## chalcopyrite-type zinc silicon phosphide, -1.6% biaxial strain in the (001) plane
r2SCAN results
theoretical band gap: 1.60 eV
measured: unstrained ZnSiP2 (I-42d): band gap = 2.07 eV (experimental pseudodirect gap quoted from Landolt-Börnstein)

## Fe7 Ni2 in P-3m1, +3.6% biaxial strain in the (0001) plane
HISS results
theoretical band gap: 0.00 eV

## Ba2 O2 Pb1 S2 in P21/m, on the lattice of Ba2GeO2S2
evGW0@r2SCAN results
theoretical band gap: 2.12 eV

## AgGaSeSO8 in Cm
LDA results
theoretical band gap: 1.72 eV